Computed values

When YTiSn (space group P4/nmm, #129) is calculated with r²SCAN (remark: doubtful: the average over energy may be far from the value at the Fermi level itself, and can even change the other way), the N(E) within ~0.2 eV of EF is 0.956 states/eV per atom. When LaRh2B2C (space group I4/mmm, #139) (same cell size and shape as LaNi2B2C) is calculated with r²SCAN, the N(E) within ~0.2 eV of EF is 0.303 states/eV per atom, the directionally averaged bare plasma frequency is 4.832 eV, the intraband plasma energy for polarisation parallel to the basal plane is 5.019 eV, the c-axis Drude plasma frequency is 4.436 eV, the ρ × λ (directional average) is 12.88 10⁻¹⁶ Ω m² and the ab-plane ρ × λ is 12.09 10⁻¹⁶ Ω m². We ran LDA on YCdPb (space group F-43m, #216) and found that its N(E) within ~0.2 eV of EF is 0.631 states/eV per atom, its Fermi-surface average of vF is 5.280 10⁵ m/s, its polycrystalline shear modulus in the Voigt-Reuss-Hill approximation is 8.92 GPa, its modulus of elasticity (Hill average) is 25.45 GPa, its elastic stiffness constant C11 is 69.02 GPa and its elastic stiffness constant C12 is 52.39 GPa. When LaPt2B2C (lanthanum platinum borocarbide) (space group I4/mmm, #139) is calculated with PBEsol, the N(E) within ~0.2 eV of EF is 0.353 states/eV per atom. We ran PBE on AlCu (space group P3m1, #156) and found that its N(E) within ~0.2 eV of EF is 0.313 states/eV per atom. We ran vdW-DF2 on hcp Li (space group P63/mmc) and found that its N(E) within ~0.2 eV of EF is 0.487 states/eV per atom and its Fermi-surface average of vF is 7.585 10⁵ m/s. When LiAlSi (space group P4/nmm, #129) is calculated with PBEsol, the N(E) within ~0.2 eV of EF is 0.173 states/eV per atom, the directionally averaged bare plasma frequency is 2.321 eV, the intraband plasma energy for polarisation parallel to the basal plane is 2.725 eV, the ρ × λ (directional average) is 43.99 10⁻¹⁶ Ω m², the ab-plane ρ × λ is 33.31 10⁻¹⁶ Ω m² and the product of resistivity and electron mean free path along the c direction is 122.5 10⁻¹⁶ Ω m². When Pt (space group Fm-3m) (+1.5% uniaxial strain along [110]) is calculated with PBEsol, the N(E) within ~0.2 eV of EF is 1.758 states/eV per atom, the Fermi-surface average of vF is 4.357 10⁵ m/s, the directionally averaged bare plasma frequency is 8.825 eV, the ρ × λ (directional average) is 3.494 10⁻¹⁶ Ω m², the strain energy per atom is 1.668 meV atom⁻¹ and the longitudinal stress in uniaxial tension (+) or compression (−) is 2.256 GPa. Experiment gives unstrained Pt (Fm-3m) a plasma energy of 5.15 eV (Drude fit by eye to infrared optical constants). We ran r²SCAN+rVV10 on TiNi2Sn (space group Fm-3m) and found that its N(E) within ~0.2 eV of EF is 0.611 states/eV per atom and its Fermi-surface average of vF is 3.315 10⁵ m/s. When RuPtAgGa (space group F-43m, #216) is calculated with PBEsol, the N(E) within ~0.2 eV of EF is 0.931 states/eV per atom, the Fermi-surface average of vF is 3.357 10⁵ m/s, the polycrystalline shear modulus in the Voigt-Reuss-Hill approximation is 47.25 GPa, the modulus of elasticity (Hill average) is 131.8 GPa, the elastic stiffness constant C11 is 238.1 GPa and the elastic stiffness constant C12 is 192.4 GPa. When MoCoCu2 (space group P4mm) (on the lattice of TiCoCu2) is calculated with PBE, the N(E) within ~0.2 eV of EF is 1.128 states/eV per atom, the Fermi-surface average of vF is 1.704 10⁵ m/s and the largest atomic spin magnetic moment is 0.000 μ_B. We ran LAK on CdAu3 (space group Pm-3m, #221) and found that its N(E) within ~0.2 eV of EF is 0.287 states/eV per atom and its Fermi-surface average of vF is 13.83 10⁵ m/s. We ran r²SCAN on bcc sodium and found that its N(E) within ~0.2 eV of EF is 0.442 states/eV per atom, its Fermi-surface average of vF is 11.21 10⁵ m/s, its directionally averaged bare plasma frequency is 6.114 eV and its ρ × λ (directional average) is 14.30 10⁻¹⁶ Ω m². In experiments on Na (Im-3m), the plasma energy is 5.71 eV (bcc, optical). When CsCl-type LuHg (space group Pm-3m, #221) is calculated with PBEsol, the N(E) within ~0.2 eV of EF is 0.704 states/eV per atom, the Fermi-surface average of vF is 5.125 10⁵ m/s, the polycrystalline shear modulus in the Voigt-Reuss-Hill approximation is 33.32 GPa, the modulus of elasticity (Hill average) is 88.00 GPa, the elastic stiffness constant C11 is 108.6 GPa and the elastic stiffness constant C12 is 68.39 GPa. We ran LDA on NbPd2 (space group Immm, #71) and found that its N(E) within ~0.2 eV of EF is 0.592 states/eV per atom and its Fermi-surface average of vF is 5.779 10⁵ m/s. When HfZrTi2N2 (space group Amm2, #38) is calculated with PBEsol+SOC, the N(E) within ~0.2 eV of EF is 0.501 states/eV per atom. When L12 scandium trialuminide (at a pressure of 2.5 GPa) is calculated with PBEsol, the N(E) within ~0.2 eV of EF is 0.304 states/eV per atom, the Fermi-surface average of vF is 7.609 10⁵ m/s, the directionally averaged bare plasma frequency is 5.821 eV and the ρ × λ (directional average) is 12.94 10⁻¹⁶ Ω m². When D022 NbGa3 is calculated with LDA, the N(E) within ~0.2 eV of EF is 0.157 states/eV per atom and the Fermi-surface average of vF is 3.596 10⁵ m/s. We ran PBE on HfRuTi2N4 (space group P4mm, #99) and found that its N(E) within ~0.2 eV of EF is 0.543 states/eV per atom. When IrAu (space group P-6m2) is calculated with PBEsol, the N(E) within ~0.2 eV of EF is 1.372 states/eV per atom, the Fermi-surface average of vF is 3.234 10⁵ m/s, the spin polarisation near the Fermi level is -4.01 %, the largest atomic spin magnetic moment is 0.279 μ_B, the directionally averaged bare plasma frequency is 6.479 eV and the intraband plasma energy for polarisation parallel to the basal plane is 6.607 eV. We ran PBEsol on rock-salt hafnium carbide (at a pressure of 4 GPa) and found that its N(E) within ~0.2 eV of EF is 0.144 states/eV per atom, its directionally averaged bare plasma frequency is 3.546 eV and its ρ × λ (directional average) is 27.05 10⁻¹⁶ Ω m². We ran r²SCAN on rock-salt TiN (space group Fm-3m) (at 1.5 GPa) and found that its N(E) within ~0.2 eV of EF is 0.406 states/eV per atom, its Fermi-surface average of vF is 7.307 10⁵ m/s, its directionally averaged bare plasma frequency is 7.897 eV and its ρ × λ (directional average) is 5.986 10⁻¹⁶ Ω m². In experiments on TiN (Fm-3m) at ambient pressure, the plasma energy is 7 eV. When B2 W0.5Mo0.5 is calculated with r²SCAN, the N(E) within ~0.2 eV of EF is 0.467 states/eV per atom, the Fermi-surface average of vF is 6.578 10⁵ m/s, the directionally averaged bare plasma frequency is 7.367 eV and the ρ × λ (directional average) is 7.504 10⁻¹⁶ Ω m². We ran PBE+D3(BJ) on B2 MgAg (space group Pm-3m) (+1.5% biaxial strain in the (001) plane) and found that its N(E) within ~0.2 eV of EF is 0.272 states/eV per atom, its Fermi-surface average of vF is 12.69 10⁵ m/s, its directionally averaged bare plasma frequency is 8.568 eV, its intraband plasma energy for polarisation parallel to the basal plane is 8.588 eV, its c-axis Drude plasma frequency is 8.527 eV and its ρ × λ (directional average) is 8.980 10⁻¹⁶ Ω m². We ran PBEsol on CaLi (space group Pm-3m, #221) and found that its N(E) within ~0.2 eV of EF is 0.916 states/eV per atom, its Fermi-surface average of vF is 5.385 10⁵ m/s, its polycrystalline shear modulus in the Voigt-Reuss-Hill approximation is 9.01 GPa, its modulus of elasticity (Hill average) is 22.98 GPa, its elastic stiffness constant C11 is 24.28 GPa and its elastic stiffness constant C12 is 13.40 GPa. We ran PBEsol on InAuPdSn (space group P3m1, #156) and found that its N(E) within ~0.2 eV of EF is 0.482 states/eV per atom, its Fermi-surface average of vF is 8.258 10⁵ m/s, its polycrystalline shear modulus in the Voigt-Reuss-Hill approximation is 23.02 GPa, its modulus of elasticity (Hill average) is 64.39 GPa, its elastic stiffness constant C11 is 118.2 GPa and its elastic stiffness constant C12 is 100.7 GPa. When CaZn2Sb2 (space group P-3m1) is calculated with PBE (remark: doubtful), the N(E) within ~0.2 eV of EF is 0.044 states/eV per atom. When Sr2N (strontium subnitride) (space group R-3m, #166) is calculated with r²SCAN, the N(E) within ~0.2 eV of EF is 0.293 states/eV per atom and the Fermi-surface average of vF is 5.058 10⁵ m/s. We ran r²SCAN+SOC on Ti2CuAl (space group I4/mmm, #139) and found that its N(E) within ~0.2 eV of EF is 1.090 states/eV per atom and its Fermi-surface average of vF is 3.222 10⁵ m/s. When AlB2-type ScB2 (space group P6/mmm) is calculated with PBE, the N(E) within ~0.2 eV of EF is 0.304 states/eV per atom and the Fermi-surface average of vF is 6.029 10⁵ m/s. We ran r²SCAN on YCu (space group Pm-3m, #221) and found that its N(E) within ~0.2 eV of EF is 0.559 states/eV per atom, its Fermi-surface average of vF is 6.173 10⁵ m/s, its directionally averaged bare plasma frequency is 5.339 eV and its ρ × λ (directional average) is 11.31 10⁻¹⁶ Ω m². We ran MS2 on Au2AgSn (space group P-6m2) and found that its N(E) within ~0.2 eV of EF is 0.501 states/eV per atom and its Fermi-surface average of vF is 7.851 10⁵ m/s.